## orthorhombic LiSb3O4Br2 in Amm2, No. 38, on the lattice of LiSb3O4Cl2
GGA-PBEsol results
Debye temperature ΘD from the average sound velocity: 317.4 K

## monoclinic AgAu6In2 in C2/m, No. 12
r²SCAN results
D(E) averaged from about 0.2 eV below to about 0.2 eV above EF: 0.295 states/eV per atom

## TaW3S8 in P-6m2
DFT-LDA results
remark: doubtful
D(E) averaged from about 0.4 eV below to about 0.4 eV above EF: 0.184 states/eV per atom

## cubic Cs2CuIrI6 in Fm-3m, No. 225
GGA-PBEsol results
formation enthalpy: -0.8 eV per atom

## GaSCl in Amm2
rev-vdW-DF2 results
effective mass of electrons: 0.30 m_0

## rhombohedral LiNCO in R3m, No. 160
GGA-PBEsol results
remark: doubtful
mh* (harmonic average over directions): 2.176 m_0

## triclinic C8H12N4 in P-1, No. 2, at 1 GPa
rVV10 results
lowest optical-branch frequency at the BZ center (negative for an imaginary mode): 87.56 cm-1

## rhombohedral SbBSe in R-3m, No. 166
r2SCAN+rVV10 results
bulk modulus B0: 51 GPa

## Pb3CdSnTe5 in R3m, R3m order with 7% unlike pairs
GGA-PBEsol results
formation enthalpy: -0.3 eV per atom

## tetragonal In7P5As2 in I-4m2, No. 119, +1.5% biaxial strain in the (100) plane
GFN1-xTB (tight binding) results
volume per atom: 27 A^3/atom

## tetragonal Li5CoSeO2 in P4/mmm, No. 123
MS-PBEl results
net magnetization: 0.2 Bohr magnetons per atom

## Ga5P3As2 in C2, +2.25% shear strain between [010] and [001]
DFT-LDA results
calculated bandgap: 1.0 eV
expt.: unstrained GaAs0.4P0.6 (alloy, F-43m): band gap 2.1 eV (300 K)

## cubic ordered Cs0.75Rb0.25Br in Im-3m, No. 229, on the lattice of Cs3RbCl4
HSE06@PBE results
calculated minimum direct band gap: 5.766 eV

## C5H5N3O in P-1
r2SCAN+D3(BJ) results
remark: doubtful
mh* (harmonic average over directions): 2.143 m_0

## Pb2TaO4 in I4/mmm
r²SCAN results
D(E) averaged from about 0.2 eV below to about 0.2 eV above EF: 0.391 states/eV per atom

## trigonal BiSeBr in P3m1, No. 156
HSE06+D3 results
calculated minimum direct band gap: 1.994 eV
median optical excitation energy: 4.887 eV
expt.: BiSeBr (Pnma): smallest direct gap 1.54 eV (film, room-temperature photoluminescence peak)

## tetragonal AuAlGeSe4 in I-4, No. 82
r²SCAN results
calculated minimum direct band gap: 1.291 eV

## rock-salt LaS, on the lattice of ThS
GGA-PBEsol results
bulk modulus B0: 126 GPa
expt.: unstrained LaS (fcc, Fm-3m): bulk modulus 83 GPa

## monoclinic Ti6C3N2 in C2/m, No. 12, -1% biaxial strain in the (010) plane
SevenNet-l3i5 (machine-learned potential) results
strain energy per atom: 3.084 meV/atom
average in-plane stress (tensile positive): -4.558 GPa

## In2Ga2NAs3 in P3m1
HSE results
calculated bandgap: 0.0 eV

## orthorhombic Y2CuGe6 in Amm2, No. 38
SCAN results
remark: doubtful: it includes the strain energy of another functional's geometry
formation enthalpy: -0.5 eV per atom

## cubic ZrTl6 in Fm-3m, No. 225
GGA-PBEsol results
remark: doubtful
D(E) averaged from about 0.2 eV below to about 0.2 eV above EF: 0.478 states/eV per atom

## SrMg2Hg2 in I4/mmm, +2.4% biaxial strain in the (100) plane
BLYP results
volume per atom: 29 A^3/atom

## orthorhombic Ag2GeSiTe4 in Fmm2, No. 42
PET-OMat-S (machine-learned potential) results
lowest optical-branch frequency at the BZ center (negative for an imaginary mode): 28.98 cm-1